{"compound": "fcc tin", "method": "r2SCAN meta-GGA", "interband ε2 (0.5 eV)": 2.4, "interband ε2 (0.75 eV)": 41, "interband ε2 (1 eV)": 31, "interband ε2 (1.25 eV)": 24, "interband ε2 (1.5 eV)": 21, "interband ε2 (2 eV)": 42}
{"compound": "cristobalite-He II (HeSiO2)", "method": "HSE06 hybrid DFT", "calculated band gap [eV]": 8.81}
{"compound": "Cs2CrH4F10", "space_group": "P21/c, No. 14", "method": "r2SCAN+U", "elastic constant (C44) [GPa]": 10.0, "elastic constant (C55) [GPa]": 9.6, "elastic constant (C66) [GPa]": 10.0, "elastic constant (C15) [GPa]": 3.3, "elastic constant (C25) [GPa]": 3.6, "elastic constant (C35) [GPa]": 0.7}
{"compound": "Mg2CuAu8", "space_group": "Immm, No. 71", "method": "r2SCAN meta-GGA", "plasma frequency [eV]": 6.26, "rms Fermi velocity [×10⁵ m/s]": 9.74, "resistivity times mean free path [×10⁻¹⁶ Ω m²]": 12.9, "lowest plasma frequency [eV]": 5.55, "highest plasma frequency [eV]": 6.77, "resistivity times mean free path along best axis [×10⁻¹⁶ Ω m²]": 11.3}
{"compound": "InAl5", "space_group": "P4/mmm", "method": "r2SCAN meta-GGA", "energy of formation [eV per atom]": 0.09}
{"compound": "ScZrAu2Ga2", "space_group": "P-6m2, No. 187", "method": "r2SCAN meta-GGA", "interband ε2 (0.5 eV)": 35, "interband ε2 (0.75 eV)": 47, "interband ε2 (1 eV)": 19, "interband ε2 (1.25 eV)": 14, "interband ε2 (1.5 eV)": 24, "interband ε2 (2 eV)": 20}
{"compound": "Au3Sb2F18", "space_group": "P21/c, No. 14", "method": "r2SCAN+rVV10", "energy above hull [meV/atom]": 0.0, "cohesive energy [eV/atom]": 3.26, "density [g/cm³]": 6.10, "formation energy with spin-orbit coupling [eV/atom]": -1.832}
{"compound": "Sr4CuAg3", "space_group": "Pmm2, No. 25", "method": "r2SCAN meta-GGA", "plasma frequency [eV]": 4.14, "rms Fermi velocity [×10⁵ m/s]": 5.73, "resistivity times mean free path [×10⁻¹⁶ Ω m²]": 18.4, "lowest plasma frequency [eV]": 3.35, "highest plasma frequency [eV]": 4.87, "resistivity times mean free path along best axis [×10⁻¹⁶ Ω m²]": 14.1}
{"compound": "MgZrPdCu", "space_group": "F-43m, No. 216", "method": "r2SCAN meta-GGA", "shear modulus [GPa]": 38.6, "Young's modulus [GPa]": 105, "Poisson ratio": 0.35, "density [g/cm³]": 7.07, "hydrostatic bulk modulus [GPa]": 120, "universal anisotropy index": 0.24}
{"compound": "V3Co20B6", "space_group": "Fm-3m, No. 225", "method": "r2SCAN meta-GGA", "site moments (B) [μB]": -0.08}
{"compound": "ScTi2NiCu2Al3", "space_group": "Amm2", "method": "r2SCAN meta-GGA", "net moment [μB per atom]": 0.00}
{"compound": "Cs4GeCl6", "space_group": "R-3c, No. 167", "method": "r2SCAN+rVV10 shifted to the HSE06 gap", "refractive index at 589 nm (across c)": 1.78, "refractive index at 589 nm (along c)": 1.79}
{"compound": "CePdSn", "space_group": "Pnma, No. 62", "measured": "volume = 23.61 Å³/atom (diffraction)", "method": "r2SCAN meta-GGA", "volume [Å³ per atom]": 23.8}
{"compound": "Sr2CuTaO6", "space_group": "Fm-3m, No. 225", "method": "r2SCAN meta-GGA", "energy above hull [meV/atom]": 29, "cohesive energy [eV/atom]": 5.88, "density [g/cm³]": 7.02, "formation energy with spin-orbit coupling [eV/atom]": -2.635}
{"compound": "LiGd2RuO6", "space_group": "P21/c, No. 14", "method": "HSE06 hybrid DFT", "calculated band gap [eV]": 2.57}
{"compound": "CsCrP2Se5S2", "space_group": "C2, No. 5", "method": "r2SCAN+rVV10", "distance to the next valence band of its spin [eV]": 0.10}